Computed values

[HSE] orthorhombic KCu2PS4 (Pmn2_1, no. 31): calculated band gap = 2.64 eV
[G0W0 with spin-orbit coupling] alpha-zinc thioaluminate: calculated band gap = 4.01 eV; vs expt.: band gap = 3.42 eV (spinel)
[DD-r2SCANH with spin-orbit coupling] CuAu-I ordered In0.5Ga0.5As (P-4m2, no. 115): calculated band gap = 0.60 eV; vs expt.: In0.5Ga0.5As (alloy): band gap = 0.8 eV (polycrystal, 100 K, direct, n = 5e16 to 2.5e18 cm-3, photoconductivity)
[HSE] rhombohedral Rb3SnBr6 (R-3, no. 148): calculated band gap = 1.07 eV
[HSE] rhombohedral barium hexafluorohafnate (BaHfF6) (R-3, no. 148): calculated band gap = 9.74 eV
[HSE] Na2Mo2S3 (P-1): calculated band gap = 1.93 eV
[r2SCANh] Cs2K3Li3BaMgNi2As4S4 (P-1): calculated band gap = 1.32 eV
[HSE] β-tellurium dioxide (Pbca, no. 61): calculated band gap = 3.29 eV; vs expt.: optical gap = 3.7 eV (optical absorption)
[r2SCAN+rVV10] tetragonal BaMgSb (I4/mmm, no. 139): calculated band gap = 0.00 eV
[r2SCANh] trigonal LiYMg7Zn15N16 (P3m1, no. 156): calculated band gap = 1.61 eV
[HSE] monoclinic MnTaO2N (Cc, no. 9): calculated band gap = 2.75 eV
[r²SCAN] rhombohedral Ca3Ge2S2 (R-3m, no. 166): calculated band gap = 0.40 eV
[HSE] ZnSiAs2 (Pna21): calculated band gap = 1.68 eV; vs expt.: ZnSiAs2 (I-42d): band gap = 1.7 eV
[r2SCAN0] Ca15ZnO16 (F-43m): calculated band gap = 6.58 eV
[LAK] monoclinic Be11Al2Si11P24 (C2, no. 5): calculated band gap = 0.18 eV
[HSE] beta-sodium gallate: calculated band gap = 4.66 eV
[HSE] monoclinic Y2MgNiO6 (P2_1/c, no. 14): calculated band gap = 3.00 eV
[HSEsol] MgZn4Se5 (Imm2): calculated band gap = 2.29 eV
[r2SCAN+rVV10] orthorhombic CaPdAs (Pnma, no. 62): calculated band gap = 0.00 eV
[GW (G₀W₀@r2SCAN)] monoclinic Na3AlO3 (C2/m, no. 12): calculated band gap = 6.13 eV
[HSE] orthorhombic magnesium carbonate (MgCO3) (Cmcm, no. 63): calculated band gap = 6.37 eV
[r²SCAN] orthorhombic Ca2VO4Cl (Pbcm, no. 57): calculated band gap = 3.85 eV
[HSE] monoclinic AgCdBeAlS4 (Pc, no. 7): calculated band gap = 3.39 eV
[HSE] orthorhombic ordered In0.25Al0.75N (Pmn2_1, no. 31): calculated band gap = 3.92 eV
[HSE] monoclinic SrRu4O12 (P2/m, no. 10): calculated band gap = 1.18 eV
[HSE] hexagonal copper(II) selenide (CuSe) (P6_3mc, no. 186): calculated band gap = 0.00 eV
[HSE] La3Lu2Al3O12 (Ia-3d): calculated band gap = 5.04 eV
[HSE] orthorhombic BaWS4 (Pnma, no. 62): calculated band gap = 2.30 eV
[HSE] Rb3As2Cl9 (P-3m1): calculated band gap = 3.06 eV
[HSE] monoclinic SrPr11MgBr35 (Pm, no. 6) (remark: 4f levels left out): calculated band gap = 2.20 eV
[G0W0 with spin-orbit coupling] As2S9 (R32): calculated band gap = 3.96 eV
[HSE06+D3] LaCu3Se3 (Pnma): calculated band gap = 1.47 eV